Computed values

compound  symmetry  system  functional  remark  result  experiment
ordered GaAs₀.₂₅Sb₀.₇₅  Amm2, #38  -  PBE  -  lattice constant a 4.319 Å; lattice constant b 8.636 Å; lattice constant c 12.20 Å  -
Mn2ZnAl  P4/mmm  -  PET-OMat-S (machine-learned potential)  -  bulk modulus 103 GPa  -
Si2SnGeO8  Cmm2  neutral Si vacancy (site 2 of 2), 24-atom cell  LAK  -  net spin moment of the cell 4 μB; largest spin moment on one atom 0.558 μB  -
VSnSe₄  P2/m, #10  two-dimensional structure, 2 layers thick  PBE+D3(BJ)  -  cleavage energy 0.5 J/m2  -
lanthanum tantalate (LaTaO₄)  C2/c, #15  (0 1 0) facet, t_film = 17.1 Å  PBEsol  -  mean distance to the nearest neighbour 1.964 Å; distance between the film's outermost nuclei 16.17 Å; shortest distance between two atoms 1.834 Å  -
andalusite (Al₂SiO₅)  -  tin dopant on an aluminum site (5-fold site), 1 of 8 replaced  TPSS  -  net spin moment of the cell 0.944 μB; largest spin moment on one atom 0.346 μB  -
quartz (silica)  P3₁21, #152  -  SevenNet-0+D3(BJ) (machine-learned potential)  -  volume 13 Å³/atom  volume = 12.56 Å³/atom (diffraction)
B1 lutetium monoselenide  -  -  PBEsol  -  lattice constant a 5.549 Å; density 9.870 g/cm³; mean distance to the nearest neighbour 2.775 Å; shortest distance between two atoms 2.775 Å  a = 5.576 Å (diffraction)
CsRbSnBr₃I₃  C2, #5  -  PET-OMAD-S (machine-learned potential)  doubtful: the cell and its end members may not have kept one structure  energy of mixing from Cs2SnBr3I3 and Rb2SnBr3I3 in the Fmm2 structure -2.046 meV/atom  -
Ge2Si  P3m1  neutral Ge vacancy (next to 1 Ge and 3 Si), 24-atom cell, Ge-rich  PBE  doubtful  formation energy 2.2 eV  -
In5As2Sb3  I-4m2  (100) surface, 6.9 Å film  LAK  doubtful: it includes the strain energy of another functional's geometry  surface energy 0.5 J/m2  -
(0 1 0)-oriented ordered W₀.₇₅Mo₀.₂₅Si₂ surface  Cmmm, #65  t_film = 3.9 Å  LDA  doubtful: it includes the strain energy of another functional's geometry  surface energy 2.7 J/m2  -
2H-tungsten ditelluride  -  two-dimensional structure, 4 layers thick  rev-vdW-DF2  -  calculated smallest direct gap 1.005 eV  -
InGa3Al2N6  Cm  Mn substituting for Al (site 1 of 2), 16.7% Mn  r²SCAN  -  lattice constant a 11.91 Å; lattice constant b 3.230 Å; lattice constant c 7.599 Å; mean distance from the doped site to its 4 nearest neighbours 1.998 Å; change in volume per atom 0.716 %  -
ordered Sn₀.₂Si₀.₃Ge₀.₅  Imm2, #44  -  AM05  -  shear modulus (Hill average) 46.10 GPa; Young's modulus (Hill average) 111.7 GPa; Poisson's ratio (Hill average) 0.212; Vickers hardness (empirical estimate) 6.962 GPa  -
ordered CdS₀.₅Te₀.₅  P3m1, #156  -  Stillinger-Weber (force field)  -  bulk modulus 49 GPa  -
CdGeSn₄S₃Se₃  P2/m, #10  -  PBEsol  -  mean distance from Cd to its 6 nearest neighbours 2.798 Å; mean distance from Ge to its 6 nearest neighbours 2.776 Å  -
ordered Ge₀.₆₂₅Si₀.₃₇₅  R3m, #160  neutral germanium self-interstitial, 32-site supercell  GFN1-xTB (tight binding)  -  calculated gap between filled and empty levels 0.039 eV  -
B31 nickel monosilicide  -  -  PBE  -  formation energy -0.5 eV/atom  formation enthalpy = -89.6 kJ/mol (298 K)
Ga₂AlB₂P₅  Cm, #8  -  PBE  -  lattice constant a 6.276 Å; lattice constant b 3.625 Å; lattice constant c 15.16 Å  -
titanium trialuminide (TiAl₃)  C2/m, #12  manganese dopant on a titanium site, 1 of 6 replaced  SevenNet-l3i5 (machine-learned potential)  -  substitution energy 0.3 eV  -
Hf₂ZrSe₆  C2/m, #12  two-dimensional structure, 1L nanosheet  PBE0@PBE  -  calculated band gap 1.9 eV  -
tantalum pentoxide (Ta₂O₅)  Pbam, #55  neutral oxygen vacancy (site 1 of 3), 28-site supercell  LDA  -  mean outward shift of the defect site's first shell of neighbours -0.002 Å; largest shift of a host atom 0.270 Å  -
LuNiP  F-43m  (110) surface, 4.1 Å film  PBEsol  -  ionization energy 3.3 eV  -